Ta2NbN3 (space group P-62m) was studied in r2SCAN, where its volume per atom equals 11.4 Å³ per atom.
Within r2SCAN, RuAgO3 (space group R-3c) is found to have a volume per atom of 11.1 Å³ per atom.
C3N3Br3 (space group C2/c) was studied in r²SCAN+rVV10, where its volume per atom equals 18.5 Å³ per atom.
CoCrCl4 (space group Fdd2) was studied in r²SCAN+U, where its volume per atom equals 21.7 Å³ per atom.
Within r²SCAN+rVV10, Cs2NaMnCl6 (space group I4/mmm) is found to have a volume per atom of 27.0 Å³ per atom.
ReAlBaO6 (space group P312) (nonmagnetic calculation) was studied in r2SCAN, where its volume per atom equals 14.2 Å³ per atom.
Within r2SCAN, ZrSr2GeO6 (space group Fm-3m) is found to have a volume per atom of 12.4 Å³ per atom.
Within PBE, GdMnCl (space group P63/mmc) is found to have a volume per atom of 24.7 Å³ per atom.
Within PBE, TiS (space group R-3m) is found to have a volume per atom of 15.2 Å³ per atom. Measurements on TiS (R-3m) find a volume of 14.86 Å³/atom (diffraction).
Within r2SCAN, Al2Sr3P4 (space group C2/c) is found to have a volume per atom of 24.9 Å³ per atom.
NbLi3S4 (space group I-43m) was studied in HSEsol, where its volume per atom equals 16.5 Å³ per atom.
Within r2SCAN, MnNiSe2 (space group R-3m) is found to have a volume per atom of 17.9 Å³ per atom.
PdPS (space group Pbcn) was studied in r²SCAN+rVV10, where its volume per atom equals 18.1 Å³ per atom.
Within r2SCAN, Be5K2P4 (space group Cm) is found to have a volume per atom of 20.3 Å³ per atom.
ordered Cs0.5Rb1.5O (space group P-4m2) was studied in r²SCAN+rVV10, where its volume per atom equals 26.2 Å³ per atom.
Within r²SCAN+U, Ni2Ag3Li2F10 (space group I4/mmm) is found to have a volume per atom of 12.4 Å³ per atom.
AgCaI3 (space group P-3m1) was studied in r2SCAN, where its volume per atom equals 39.2 Å³ per atom.
Within r2SCAN, Fe4HfSi2 (space group P42/mnm) (nonmagnetic calculation) is found to have a volume per atom of 12.1 Å³ per atom.
Within r²SCAN+rVV10, Cs4SbBr (space group P4/mmm) is found to have a volume per atom of 55.8 Å³ per atom.
Within LAK, BaZn2AlP3 (space group P42/mmc) is found to have a volume per atom of 22.6 Å³ per atom.
Within r2SCAN, Li5ON (space group R-3m) is found to have a volume per atom of 8.3 Å³ per atom.
Within r2SCAN, MgLiBO3 (space group Cm) is found to have a volume per atom of 9.4 Å³ per atom.
Within r2SCAN, Hf3YN4 (space group P-3m1) is found to have a volume per atom of 12.2 Å³ per atom.
VO(OH) (space group Pnma) was studied in r²SCAN+U+rVV10, where its volume per atom equals 8.7 Å³ per atom.
Within r²SCAN+rVV10, Cs2TeSe4 (space group Cmcm) is found to have a volume per atom of 34.9 Å³ per atom.
Be4P2Se (space group I-4m2) was studied in r²SCAN+rVV10, where its volume per atom equals 14.2 Å³ per atom.
Within r2SCAN, CuNaCs2H6 (space group I4/mmm) is found to have a volume per atom of 19.2 Å³ per atom.
ScNbOs2 (space group Fm-3m) was studied in r2SCAN, where its volume per atom equals 16.1 Å³ per atom.
Within r²SCAN+rVV10, CsInI2 (space group R-3m) is found to have a volume per atom of 48.4 Å³ per atom.
Li6AsF3 (space group P4/nmm) was studied in r2SCAN, where its volume per atom equals 12.2 Å³ per atom.
Within r²SCAN+D4, SbCl5·H2O (space group P1) is found to have a volume per atom of 22.6 Å³ per atom.
Within r²SCAN+rVV10, Bi2O2Se (space group C2/m) is found to have a volume per atom of 20.1 Å³ per atom. In the lab, Bi2O2Se (I4/mmm) shows a volume of 18.49 Å³/atom (diffraction).